Calculated properties

Formula & Symmetry & Case & Functional & Remark & Result & observed \\
\hline
wurtzite boron phosphide & - & biaxially strained by +0.75% in the (11-20) plane & GFN1-xTB (tight binding) & without LO-TO splitting & highest Γ-point phonon frequency 783 cm^-1 & unstrained BP (zinc blende, F-43m): highest zone-centre phonon = 794 cm⁻¹ (300 K, Raman scattering) \\
BaZnCdO$_3$ (barium zinc cadmium oxide) & Imm2, No. 44 & - & LDA & doubtful: it includes the strain energy of another functional's geometry & mixing energy relative to BaZn$_2$O$_3$ and BaCd$_2$O$_3$ in the Immm structure 24.29 meV atom⁻¹ & - \\
Rh$_3$NiGa$_2$ intermetallic & Cmmm, No. 65 & - & SevenNet-l3i5 (machine-learned potential) & - & softest optical mode frequency at q = 0 (negative if unstable) 76.15 cm^-1 & - \\
BaIn$_2$Se$_4$ (barium indium selenide) & I422, No. 97 & - & rev-vdW-DF2 & doubtful: it includes the strain energy of another functional's geometry & E$_f$ -1.00 eV atom⁻¹ & - \\
TiV3 & P4/mmm & - & WC & - & volume per atom 13.8 Å3/atom & - \\
orthorhombic osmium diboride & Pmmn, No. 59 & external pressure of 1.5 GPa & HSE06 & - & computed band gap E$_g$ 0.00 eV & OsB2 (Pmmn) at ambient pressure: band gap = 0 eV (a metal, no gap) \\
HfTiN$_2$O & I4mm, No. 107 & - & PET-OMAD-S (machine-learned potential) & - & K$_0$ 164 GPa & - \\
Ti$_2$RuB$_2$ (titanium ruthenium boride) & P4/mbm, No. 127 & - & r²SCAN & - & DOS near E$_F$ (about ±0.2 eV) 0.186 states/eV per atom & - \\